Computed values

According to PBE, the (100) surface of Ge4Si in C2/m (17.1 Å film, hydrogen-capped) (remark: doubtful: the cell's symmetry or starting geometry may have kept it from a lower structure) has an EA of 3.6 eV. At the PBE+D3(BJ) level, a neutral Hg-on-Zn antisite (site 1 of 3) in HgZnS2 in Cm (36-atom cell, from the pure elements) (remark: doubtful: it includes the strain energy of another functional's geometry) shows a formation energy of 1.2 eV. At the PBE level, the (10-10) surface plane of TiAlC2 in R-3m, no. 166 (5.3 Å thin film) shows an average nearest-neighbour interatomic distance of 1.919 angstrom, a height difference between the highest and lowest nuclei in the film of 4.813 angstrom and a minimum interatomic distance of 1.408 angstrom. According to PBEsol, InAl2P3 in Imm2 has a cell length a of 3.960 angstrom, a b-axis lattice constant of 11.87 angstrom and a unit cell dimension c of 5.600 angstrom. At the r2SCAN level, the (100) surface plane of LaCoSi in P4/nmm, no. 129 (8.0 Å thin film) shows a WF of 2.9 eV. As measured, LaCoSi (P4/nmm) has a work function of 2.7 eV. According to r2SCAN, gold has a D(E) averaged from about 0.4 eV below to about 0.4 eV above E_F of 0.288 states/eV per atom. According to PBEsol, Si substituting for In in CdIn2O4 in I41/amd (1 in 8) (remark: doubtful: it includes the strain energy of another functional's geometry) has a substitution energy of -2.1 eV. At the PBE level, the (110) surface plane of zincblende aluminum nitride (10.8 Å thin film) shows an EA of 2.9 eV. In the lab, AlN (wurtzite, P63mc) shows an electron affinity of 1.9 eV (298 K).